First-principles data

Formula; Symmetry; Case; Theory; Remark; Result; lab value
C25H23NO; C2; -; DD-r2SCANH; -; calculated lowest direct bandgap 3.891 eV; -
Rb4HClBr2; P2/m; -; PET-OMAD-S (machine-learned potential); -; compression modulus 13 GPa; -
Ru3PtAl4; R-3m; -; vdW-DF-cx; -; density of states within about 0.2 eV of the Fermi energy 0.372 states/eV per atom; -
Zn2PN3; Cmc21; +1.2% uniaxial strain along [100]; GLLB-SC; -; calculated lowest direct bandgap 4.885 eV; -
Sn4Ag2Au; C2/m; -; r2SCAN meta-GGA; -; atomic volume 23 Å³ per atom; -
C34H42N6NiS4; P-1; at 3 GPa; DFT-LDA; doubtful: the cell isn't fully relaxed; calculated VBM–CBM gap 0.5 eV; -
Ga3NbCr4; I4/mmm; -; r2SCAN meta-GGA; -; atomic volume 14 Å³ per atom; -
LaAgGe2Al; I-4m2; -; PBEsol+D3; -; ΔHf -0.5 eV/atom; -
BiCsCl6; R-3m; -; GGA-PBEsol; -; atomic volume 34 Å³ per atom; -
Al2Ga3InAs2Sb4; P1; +2% uniaxial strain along [010]; MACE-MPA-0 (machine-learned potential); -; "E_strain 2.446 meV per atom; stress along the uniaxial loading direction (positive for tension) 1.372 GPa"; -
Zn2HgBe2Se5; R3m; -; GGA-PBEsol; -; CBM effective mass 0.11 m0; -
ordered Hg0.75Zn0.25S; Amm2; Imm2 order; HSE06 hybrid DFT; -; calculated VBM–CBM gap 0.9 eV; -
CaSb; P63/mmc; +4.5% biaxial strain in the (0001) plane, other dimensions held; GGA-PBEsol; doubtful: the k-mesh, or the interpolation on it, may be too coarse; "E_strain 35.37 meV per atom; mean biaxial stress (tension positive) 3.634 GPa"; -
Co2TaY2; Immm; -1.5% biaxial strain in the (001) plane; SOGGA; -; atomic volume 18 Å³ per atom; -
Ca4H6BrCl; C2/m; -1.5% uniaxial strain along [010]; SevenNet-0 (machine-learned potential); -; atomic volume 15 Å³ per atom; -
Mn4Ca4P4CN3; I4mm; -; SevenNet-l3i5 (machine-learned potential); -; ΔHf -0.7 eV/atom; -
Sr2MnWO6; P21/c; +1.6% biaxial strain in the (100) plane; CHGNet 0.3.0 (machine-learned potential); not the ground state; atomic volume 14 Å³ per atom; unstrained Sr2MnWO6 (P21/c): volume = 12.92 Å³/atom (diffraction)
Sr4Tl2Ge2BiAs; Pm; -; mBEEF; doubtful: it includes the strain energy of another functional's geometry; ΔHf -0.6 eV/atom; -
Fe3Al; Fm-3m; +0.75% uniaxial strain along [110]; GGA-PBEsol; -; atomic volume 11 Å³ per atom; -
PtCu4Ag2; Imm2; +2.4% uniaxial strain along [100]; PET-OMAD-S (machine-learned potential); -; atomic volume 13 Å³ per atom; -
PbGeP2; I-42d; -; r2SCAN meta-GGA; doubtful: two programs disagree under PBEsol; index of refraction n for 589 nm light 4.606; -
NbLi3O4; I-42m; on the lattice of Li3VO4; HSE06 hybrid DFT; -; calculated lowest direct bandgap 7.121 eV; -
In5C3N; P63mc; -0.75% biaxial strain in the (10-10) plane; HSE06 hybrid DFT; -; calculated VBM–CBM gap 0.0 eV; -
Tl2Mn3Se4; Fmmm; -; MACE-MPA-0 (machine-learned potential); "not the ground state; doubtful: it relaxed to a cell whose proportions differ from the given one's by over 8%; without LO-TO splitting"; highest-frequency Γ mode without LO–TO splitting 263 1/cm; -
Rb2SiSb2; Ibam; -; GGA-PBEsol; -; lowest Γ-point phonon frequency excluding acoustic modes (imaginary reported as negative) 42.98 1/cm; -
ordered Hf0.5Zr0.5SiO4; Pm; -; MS2; doubtful; hole effective mass (harmonic mean over directions) 3.087 m0; -
PbRuBa2S6; P4/mmm; at 3 GPa; r2SCAN meta-GGA; -; "lattice parameter a 4.937 Å; lattice constant c 9.902 Å; density 5.334 g/cm^3; mean NN distance 2.602 Å; shortest center-to-vertex distance in the Ru coordination polyhedron 2.284 Å; maximum first-shell Ru–neighbour separation r_max 2.468 Å"; -
C8H10P2; P21/c; at 2 GPa; r2SCAN+D3(BJ); -; atomic volume 9 Å³ per atom; -
Ga4Au3PdBa2; P-4m2; -; WC; doubtful: it includes the strain energy of another functional's geometry; ΔHf -0.6 eV/atom; -
CuCo3; P63/mmc; -; PET-OMat-S (machine-learned potential); without LO-TO splitting; highest-frequency Γ mode without LO–TO splitting 276 1/cm; -
C8H4N2O2; P21/c; -; rVV10; -; hole effective mass (harmonic mean over directions) 2.370 m0; -
ZnAs2; Pna21; -; r2SCAN meta-GGA; -; hole effective mass (harmonic mean over directions) 0.470 m0; ZnAs2 (P21/c): hole mass = 0.89 m_e (analysis of exciton-polariton optical spectra)